compound  space group  case  functional  calculated minimum direct band gap [eV]  experimental value
HfPtSi  No. 216  -  PBE0@PBE  3.422  -
BaMg₂P₂  No. 164  -  DFT (LDA)  1.655  -
ZnGeN₂  No. 166  (0001) biaxial strain, ε = +2.4%  DFT-PBEsol  0.921  unstrained ZnGeN2 (Pna21): band gap = 3.4 eV (direct)
Li₂O  No. 225  under an applied pressure of 6 GPa  DFT-PBEsol  5.813  -
LiSbTe2  R-3m  -  rSCAN  1.024  -
B1 LiH  -  under an applied pressure of 10 GPa  DFT-PBEsol  2.517  -
GaBPSb  No. 156  -  r²SCAN+D3(BJ)  1.195  -
LiScS₂  No. 166  uniaxial strain ε = +0.75% along [1-100]  PBE0  4.332  -
zinc-blende AlP  F-43m  at 1 GPa  hybrid DFT (HSE06)  4.304  AlP (zincblende, F-43m) at ambient pressure: smallest direct gap = 3.63 eV (4 K, optical)
α-B₆O  -  -  HSE06@PBE  2.834  -
CaF₂  No. 225  under an applied pressure of 4 GPa  HSE06@PBE  10.08  CaF2 (Fm-3m) at ambient pressure: smallest direct gap = 12.1 eV (far-UV reflectance)
HfSiC₂  No. 160  same cell size and shape as TiSiC₂  PBE0  2.723  -
K2Se  Fm-3m  on the lattice of K2S  DFT (LDA)  2.667  -
B₃N₂P  No. 119  -  GW (G0W0 from PBEsol)  2.534  -
rock-salt CaO  Fm-3m  -  GW (G0W0 from LDA)  6.599  smallest direct gap = 6.88 eV (NaCl type, single crystal, 2 K, direct gap at X point)
Y₂InN₃  No. 164  same cell size and shape as Sc₂InN₃  r²SCAN0  3.750  -